Calculated properties

Crystal, Space group, System, Theory, Remark, Result, measured
F8MgO2V2, C2/m, -, PET-OMAD-S+D3(BJ) (machine-learned potential), without LO-TO splitting, highest optical phonon frequency at Γ 1110 cm^-1, -
Cd4Se4SnTe, R3m, +0.8% (0001) biaxial strain, DFT (PBEsol), -, density of states N(E) averaged over approximately EF ± 0.2 eV 0.138 states/eV per atom; strain energy 0.859 meV per atom; average in-plane stress (tensile positive) 0.796 GPa, -
HfInPd2, P4/mmm, "(001)-plane biaxial strain: +1.6%, cell clamped out of plane", MACE-MPA-0 (machine-learned potential), without LO-TO splitting, highest optical phonon frequency at Γ 145 cm^-1, -
Co4Cu3Ni5, Pmm2, 10 GPa, r2SCAN meta-GGA, -, density of states N(E) averaged over approximately EF ± 0.4 eV 0.910 states/eV per atom; spin polarization around the Fermi energy -68.23 %; maximum local spin moment 1.969 Bohr magnetons, -
Fe6GeMn, P-6m2, "[11-20] axis strained by +3.6%, remaining dimensions unchanged", HSE06 hybrid DFT, -, spin polarization around the Fermi energy -31.02 %; maximum local spin moment 3.957 Bohr magnetons, -
MnPSr, P4/nmm, 3 GPa, DFT-LDA, -, net magnetization 0.5 μB per atom, -
sodium trichloride, R-3m, -, evGW@r2SCAN, -, calculated minimum vertical band gap 6.620 eV, -
Mn4CoGe, Cmmm, -, MACE-MPA-0 (machine-learned potential), -, formation energy from the elements -0.1 eV per atom, -
bcc niobium metal, -, -, PBEsol+DMFT, -, max. long-lived d moment (PM state) 0.162 Bohr magnetons; maximum instantaneous local moment of a d shell 1.745 Bohr magnetons; quasiparticle mass renormalization 1.120, -
Hf5Mo2, I4/mmm, -, DFT (PBEsol), without LO-TO splitting, highest optical phonon frequency at Γ 261 cm^-1, -
CuMgRbTe2, I-4m2, "[110] axis strained by +3%, remaining dimensions unchanged", HSE06 hybrid DFT, -, calculated band gap 2.5 eV, -
vanadium monotelluride, Cmcm, -, MACE-MPA-0+D3(BJ) (machine-learned potential), -, mean atomic volume 20 Å³/atom, VTe (P63/mmc): volume 20.61 Å³/atom (diffraction)